1. rhombohedral As<sub>2</sub>BeSn [R3m, no. 160]: PET-MAD-S 1.6 (machine-learned potential) c<sub>44</sub> 34.33 GPa
2. tetragonal AlN<sub>5</sub>Y<sub>4</sub> [I4/mmm, no. 139]: SevenNet-0 (machine-learned potential) c<sub>44</sub> 94.83 GPa, ν<sub>VRH</sub> 0.254, longitudinal acoustic velocity (polycrystalline average) 7.255 km s⁻¹, shear sound speed (polycrystalline) 4.164 km s⁻¹, θ<sub>D</sub> from elastic constants 574.4 K
3. cubic H<sub>3</sub>MgTl [Pm-3m, no. 221]: DFT (PBE) c<sub>44</sub> 35.72 GPa
4. trigonal AlIn<sub>2</sub>Sb<sub>3</sub> [P3m1, no. 156]: MACE-MPA-0 (machine-learned potential) c<sub>44</sub> 16.01 GPa, ν<sub>VRH</sub> 0.308, empirically estimated Vickers hardness 2.836 GPa, longitudinal acoustic velocity (polycrystalline average) 3.656 km s⁻¹, shear sound speed (polycrystalline) 1.925 km s⁻¹, θ<sub>D</sub> from elastic constants 197.9 K
5. trigonal zinc silicon nitride (ZnSiN<sub>2</sub>) [P3m1, no. 156]: PET-OMAD-S+D3(BJ) (machine-learned potential) c<sub>44</sub> 71.07 GPa, ν<sub>VRH</sub> 0.287, longitudinal acoustic velocity (polycrystalline average) 8.033 km s⁻¹, shear sound speed (polycrystalline) 4.387 km s⁻¹, θ<sub>D</sub> from elastic constants 670.4 K
6. tetragonal Ge<sub>3</sub>Si<sub>2</sub>Sn [I-4m2, no. 119]: DFT-LDA c<sub>44</sub> 57.89 GPa, ν<sub>VRH</sub> 0.235, empirically estimated Vickers hardness 7.257 GPa, longitudinal acoustic velocity (polycrystalline average) 5.412 km s⁻¹, shear sound speed (polycrystalline) 3.187 km s⁻¹, θ<sub>D</sub> from elastic constants 369.9 K
7. ZrGe [Fm-3m]: DFT-LDA c<sub>44</sub> 25.68 GPa, ν<sub>VRH</sub> 0.314, longitudinal acoustic velocity (polycrystalline average) 5.308 km s⁻¹, shear sound speed (polycrystalline) 2.762 km s⁻¹, θ<sub>D</sub> from elastic constants 343.2 K
8. cubic RuTi [Pm-3m, no. 221]: DFT-LDA c<sub>44</sub> 93.62 GPa, ν<sub>VRH</sub> 0.294, longitudinal acoustic velocity (polycrystalline average) 6.731 km s⁻¹, shear sound speed (polycrystalline) 3.633 km s⁻¹, θ<sub>D</sub> from elastic constants 503.1 K
9. In2PAs [P3m1]: MACE-MPA-0 (machine-learned potential) c<sub>44</sub> 22.46 GPa, ν<sub>VRH</sub> 0.314, empirically estimated Vickers hardness 3.759 GPa, longitudinal acoustic velocity (polycrystalline average) 4.303 km s⁻¹, shear sound speed (polycrystalline) 2.240 km s⁻¹, θ<sub>D</sub> from elastic constants 245.5 K
10. tetragonal Ga<sub>2</sub>InN<sub>3</sub> [I-4m2, no. 119]: PET-OMat-S (machine-learned potential) c<sub>44</sub> 114.0 GPa, ν<sub>VRH</sub> 0.260, empirically estimated Vickers hardness 12.65 GPa, longitudinal acoustic velocity (polycrystalline average) 6.427 km s⁻¹, shear sound speed (polycrystalline) 3.659 km s⁻¹, θ<sub>D</sub> from elastic constants 513.6 K
11. hexagonal ordered Ti<sub>2</sub>Ge<sub>0.5</sub>Si<sub>0.5</sub> [P-6m2, no. 187]: PET-OMat-S (machine-learned potential) c<sub>44</sub> 75.26 GPa, ν<sub>VRH</sub> 0.266, longitudinal acoustic velocity (polycrystalline average) 6.670 km s⁻¹, shear sound speed (polycrystalline) 3.767 km s⁻¹, θ<sub>D</sub> from elastic constants 500.6 K
12. δ-tungsten mononitride: PET-MAD-S 1.6 (machine-learned potential) c<sub>44</sub> 91.45 GPa, ν<sub>VRH</sub> 0.331, longitudinal acoustic velocity (polycrystalline average) 5.712 km s⁻¹, shear sound speed (polycrystalline) 2.873 km s⁻¹, θ<sub>D</sub> from elastic constants 443.3 K
13. cubic zirconium mononitride (ZrN) [Fm-3m, no. 225], on the lattice of TiN: DFT (PBEsol) c<sub>44</sub> 126.6 GPa, ν<sub>VRH</sub> 0.330, longitudinal acoustic velocity (polycrystalline average) 10.41 km s⁻¹, shear sound speed (polycrystalline) 5.243 km s⁻¹, θ<sub>D</sub> from elastic constants 832.3 K; vs lab value: unstrained ZrN (B1, Fm-3m): Debye temperature 515 K (calorimetric, computed per mole of metal atoms only, low-temperature specific heat)
14. rhombohedral Ge<sub>3</sub>PbRu<sub>4</sub> [R3, no. 146]: PET-OMat-S (machine-learned potential) c<sub>44</sub> 56.42 GPa, ν<sub>VRH</sub> 0.335, longitudinal acoustic velocity (polycrystalline average) 4.562 km s⁻¹, shear sound speed (polycrystalline) 2.272 km s⁻¹, θ<sub>D</sub> from elastic constants 302.1 K
15. tetragonal ordered Cu<sub>2</sub>Sb<sub>0.5</sub>As<sub>0.5</sub> [P4mm, no. 99]: PET-OMAD-S (machine-learned potential) c<sub>44</sub> 23.99 GPa
16. rhombohedral C<sub>5</sub>Cr<sub>4</sub>Nb [R-3m, no. 166]: PET-OMat-S (machine-learned potential) c<sub>44</sub> 155.8 GPa, ν<sub>VRH</sub> 0.255, longitudinal acoustic velocity (polycrystalline average) 8.024 km s⁻¹, shear sound speed (polycrystalline) 4.604 km s⁻¹, θ<sub>D</sub> from elastic constants 729.5 K
17. low quartz (silicon dioxide): rigid-ion Morse (force field) (remark: doubtful: the cell is unstable against strain in DFT) c<sub>44</sub> 49.42 GPa; vs lab value: C44 58.2 GPa (experiment quoted from Kushibiki et al.)
18. tetragonal Al<sub>5</sub>AsN<sub>4</sub> [I-4, no. 82]: PET-MAD-S 1.6+D3(BJ) (machine-learned potential) c<sub>44</sub> 144.8 GPa, ν<sub>VRH</sub> 0.253, empirically estimated Vickers hardness 15.20 GPa, longitudinal acoustic velocity (polycrystalline average) 9.174 km s⁻¹, shear sound speed (polycrystalline) 5.275 km s⁻¹, θ<sub>D</sub> from elastic constants 757.6 K
19. Tl3I2Br [P-6m2]: MACE-MPA-0 (machine-learned potential) c<sub>44</sub> 8.28 GPa
20. InP [R-3m]: PET-OMat-S+D3(BJ) (machine-learned potential) c<sub>44</sub> 26.71 GPa, ν<sub>VRH</sub> 0.284, empirically estimated Vickers hardness 4.464 GPa, longitudinal acoustic velocity (polycrystalline average) 4.559 km s⁻¹, shear sound speed (polycrystalline) 2.505 km s⁻¹, θ<sub>D</sub> from elastic constants 281.7 K; vs lab value: InP (F-43m): Poisson's ratio 0.36, longitudinal speed of sound 4.99 km/s, Debye temperature 425 K; InP (cubic, F-43m): Knoop hardness 535 kgf/mm² (298 K); InP (zincblende, F-43m): transverse speed of sound 3.103 km/s (300 K, one of two shear modes)
21. rutile TiO2 [P42/mnm]: PET-MAD-S 1.6 (machine-learned potential) c<sub>44</sub> 122.2 GPa, ν<sub>VRH</sub> 0.270; vs lab value: C44 123.8 GPa (rutile, single crystal), Poisson's ratio 0.29 (rutile)
22. rhombohedral GaN<sub>2</sub>Y [R-3m, no. 166]: rev-vdW-DF2 c<sub>44</sub> 55.34 GPa
23. tetragonal KLiO [I4/mmm, no. 139]: PET-OMAD-S (machine-learned potential) c<sub>44</sub> 4.95 GPa, ν<sub>VRH</sub> 0.368, longitudinal acoustic velocity (polycrystalline average) 4.806 km s⁻¹, shear sound speed (polycrystalline) 2.200 km s⁻¹, θ<sub>D</sub> from elastic constants 274.2 K
24. rhombohedral ordered AlP<sub>0.5</sub>As<sub>0.5</sub> [R3m, no. 160], on the lattice of Ga2PAs: SevenNet-0 (machine-learned potential) c<sub>44</sub> 31.98 GPa, ν<sub>VRH</sub> 0.299, longitudinal acoustic velocity (polycrystalline average) 6.453 km s⁻¹, shear sound speed (polycrystalline) 3.457 km s⁻¹, θ<sub>D</sub> from elastic constants 408.9 K